Calculated properties

Q: What does PBE give for a sheet of InGe2SbS5 (+1.2% biaxial strain in its plane)?
A: The calculated minimum direct band gap is 0.881 eV.

Task: estimate the HSE06@PBE result for Zn2SnMgO4 (Cm) (+3% uniaxial strain along [001]).
Answer: calculated minimum direct band gap 2.874 eV

Q: What does LDA give for WMoS2Se2 (Pm)?
A: The calculated minimum direct band gap is 1.115 eV.
In experiments on WMoS2Se2 (alloy, P63/mmc), the optical gap is 1.74 eV (nanostructure, UV-Vis absorbance).

Task: estimate the LDA result for Al2CS (R3m) (+2% uniaxial strain along [11-20]).
Answer: calculated minimum direct band gap 1.631 eV

Q: What does revPBE give for Sr4As2O (I4/mmm) (+1.5% uniaxial strain along [110])?
A: The calculated minimum direct band gap is 1.380 eV.

Task: estimate the revPBE result for SnHfZrPb3O9 (Pm) (+0.5% uniaxial strain along [100]).
Answer: calculated minimum direct band gap 2.976 eV

Task: estimate the PBE result for Al4GaBN6 (Cm).
Answer: calculated minimum direct band gap 3.458 eV

Q: What does rSCAN give for defect chalcopyrite CdAl2S4 (I-4) (+1% biaxial strain in the (110) plane)?
A: The calculated minimum direct band gap is 3.466 eV.
As measured, unstrained CdAl2S4 (tetragonal, I-4) has a band gap of 4.2 eV (approximate).

Q: What does HSE06 give for Hf3SnO8 (I-42m)?
A: The calculated minimum direct band gap is 5.507 eV.

Q: What does HSE06 give for AlB3As4 (P-43m) (-4.5% biaxial strain in the (001) plane, other dimensions held)?
A: The calculated minimum direct band gap is 1.305 eV.

Task: estimate the HSEsol result for BePbS2 (P3m1).
Answer: calculated minimum direct band gap 2.093 eV

Task: estimate the PBE0@PBE result for AlGa2As2Sb (Imm2) (+1.5% uniaxial strain along [100]).
Answer: calculated minimum direct band gap 1.647 eV

Task: estimate the MS2 result for titanium orthosilicate (P321).
Answer: calculated minimum direct band gap 4.164 eV

Task: estimate the HSE06 result for a sheet of ordered Hf0.5Zr0.5Se2.
Answer: calculated minimum direct band gap 1.029 eV

Q: What does PBEsol give for ordered GaP0.5Sb0.5 (R3m) (-3.6% biaxial strain in the (11-20) plane, other dimensions held) (remark: doubtful: the gap is so narrow that the bands may be crossed or inverted)?
A: The calculated minimum direct band gap is 0.049 eV.

Task: estimate the GW (G0W0@PBE) result for ZnTe (F-43m).
Answer: calculated minimum direct band gap 2.144 eV
In the lab, it shows a band gap of 2.26 eV (cubic, 300 K).

Task: estimate the PBEsol result for GeSiO4 (C2221) (-1% biaxial strain in the (010) plane).
Answer: calculated minimum direct band gap 4.326 eV

Task: estimate the PBEsol result for GaAl2ScO6 (R3) (+2.25% shear strain between [1-100] and [0001]).
Answer: calculated minimum direct band gap 4.428 eV

Task: estimate the r2SCAN result for gamma-diindium triselenide.
Answer: calculated minimum direct band gap 1.534 eV
Measurements on it find a band gap of 1.81 eV (γ).

Q: What does HSE06@PBE give for ordered W0.25Mo0.75O3 (Pm) (+3% biaxial strain in the (001) plane)?
A: The calculated minimum direct band gap is 4.280 eV.

Task: estimate the vdW-DF2 result for PbSc2ZrO6 (R32).
Answer: calculated minimum direct band gap 2.457 eV

Q: What does PW91 give for In2AlScO6 (R3) (-4.5% uniaxial strain along [0001], other dimensions held)?
A: The calculated minimum direct band gap is 2.773 eV.

Q: What does B3LYP give for Sn3ZrS8 (R-3m)?
A: The calculated minimum direct band gap is 1.942 eV.

Task: estimate the GW (G0W0@PBE) result for ZrHfGeO6 (P3m1).
Answer: calculated minimum direct band gap 3.366 eV